Computed values

With HSE06, we obtain for scheelite-type barium tungstate (+2.4% shear strain between [110] and [001]) (remark: without LO-TO splitting) a highest zone-center phonon of 959 cm-1. As measured, unstrained BaWO4 (scheelite, I41/a) has a highest zone-centre phonon of 926 cm⁻¹ (single crystal, 300 K, Raman scattering).